Q: What does PBE give for Zn3CdS2Te2 (P4/mmm, #123)?
A: The volume is 22.0 Å³/atom.

Task: estimate the LDA result for trigonal Se.
Answer: volume 23.5 Å³/atom
When Se (P3221) is measured, the volume is 27.10 Å³/atom (diffraction).

Q: What does PBE+U give for V9CrO15F5 (Amm2)?
A: The volume is 11.0 Å³/atom.

Q: What does PBEsol give for YSc2Ga3N6 (C2/m, #12)?
A: The volume is 11.3 Å³/atom.

Task: estimate the PBE+D3(BJ) result for InAlN2 (P-4m2).
Answer: volume 12.9 Å³/atom

Q: What does r2SCAN give for TaNbAsP (Imm2)?
A: The volume is 16.6 Å³/atom.

Task: estimate the MACE-MPA-0 (machine-learned potential) result for Ge3Sn (Cmmm).
Answer: volume 22.1 Å³/atom

Q: What does PBE+D3(BJ) give for ordered Hf0.2Ti0.8Se2 (P-3m1, #164)?
A: The volume is 21.2 Å³/atom.

Task: estimate the PBE+D3 result for Al2B2N3As (Pmm2, #25).
Answer: volume 14.0 Å³/atom

Task: estimate the PBEsol result for GeSi2O6 (C2, #5) (+2.4% uniaxial deformation along [001]).
Answer: volume 13.2 Å³/atom

Q: What does PBE give for Sr2IrO2S2 (Imm2, #44)?
A: The volume is 18.8 Å³/atom.

Q: What does PBE give for rock salt HfN (Fm-3m, #225)?
A: The volume is 11.8 Å³/atom.
Experimentally, HfN (Fm-3m) has a volume of 11.53 Å³/atom (diffraction).

Task: estimate the PBE result for ordered Mg0.75Zn0.25S (P-6m2, #187).
Answer: volume 21.6 Å³/atom

Q: What does MS2 give for Y2InGaO6 (P-6m2, #187) (6 GPa)?
A: The volume is 12.8 Å³/atom.

Task: estimate the optB88-vdW result for rock-salt YSe (Fm-3m).
Answer: volume 24.1 Å³/atom
Measurements on it find a volume of 23.19 Å³/atom (diffraction).

Task: estimate the r2SCAN result for ZrNbO4 (P-4m2, #115) (under biaxial strain of +0.75% in the (001) plane).
Answer: volume 11.0 Å³/atom